Simulation summary

Crystal; Space group; Case; Theory; Remark; Result; observed
Ti2VAu; P42/mmc; -; r²SCAN+SOC; -; computed band gap 0.00 eV; -
tetragonal CaMgPd6; P4/mmm; -; GGA-PBEsol; -; cell volume per atom 15.8 Å^3/atom; -
monoclinic PbSiGe2; C2/m; [010] axis strained uniaxially by +2%; PET-OMat-S (machine-learned potential); -; lowest zone-center optical phonon frequency (negative if imaginary) 28.87 cm-1; -
YAgS2; P-421m; -; LDA; -; m_h* (harmonic average over directions) 0.612 mₑ; -
triclinic Zn4SeS3F4; P1; -; HSE06; -; computed band gap 3.10 eV; -
trigonal TiMoSi2C4; P3m1; at 4 GPa; GGA-PBEsol; -; average DOS within approximately ±0.2 eV of the Fermi level 0.273 states/eV per atom; -
SrO2; P42/mnm; -; HSE06; -; cell volume per atom 15.2 Å^3/atom; SrO2 (I4/mmm): volume = 13.76 Å³/atom (diffraction)
TiTa2C2; Immm; -; HSEsol+SOC; -; computed band gap 0.00 eV; -
orthorhombic V2TaSn; Cmcm; (001) plane strained biaxially by -2.25%; r²SCAN; without LO-TO splitting; top zone-centre optical mode 315 cm-1; -
BaZnOSe; Cmcm; -; EV93; -; electron band mass 0.25 mₑ; -
monoclinic La4Ga2Si3Ge3; C2; -; SevenNet-0 (machine-learned potential); doubtful: it relaxed to a cell whose proportions differ from the given one's by over 8%; "Voigt–Reuss–Hill shear modulus 16.10 GPa; Hill Young's modulus E_H 44.80 GPa; highest phonon frequency at q = 0 for the cell used in the calculation 305.6 cm-1; enthalpy of mixing ΔH_mix from the Imm2 end members La2GaSi3 and La2GaGe3 17.25 meV atom⁻¹; VRH Poisson's ratio 0.391; polycrystalline P-wave velocity 3.886 km/s"; -
SnZrCl6; R-3; -; WC; -; electron band mass 0.63 mₑ; -
BeCN2; I-42d; at 12 GPa; PET-OMat-S (machine-learned potential); -; "average κ_L at 300 K 27.90 W/m·K; κ_L perpendicular to c at 300 K 22.02 W/m·K; lattice thermal conductivity κ_L along c at 300 K 39.67 W/m·K; mean κ_lat of the monoisotopic crystal at T = 300 K 27.95 W/m·K"; -
MgLaPdAg; R3m; -; GGA-PBEsol; -; "average DOS within approximately ±0.2 eV of the Fermi level 0.555 states/eV per atom; average v_F 5.216 10⁵ m/s; Voigt–Reuss–Hill shear modulus 26.96 GPa; Hill Young's modulus E_H 71.34 GPa; c11 110.3 GPa; c12 53.68 GPa"; -
cubic IrLiIn2; Fm-3m; -; HSE06; doubtful: it includes the strain energy of another functional's geometry; formation energy per atom -0.42 eV per atom; -
hexagonal rubidium dichloroiodide (RbICl2); P6_3/mmc; -; r²SCAN+D3(BJ); -; formation energy per atom -1.36 eV per atom; RbICl2 (Pnma): formation enthalpy = -491.3 kJ/mol (powder, reaction calorimetry with aqueous silver nitrate)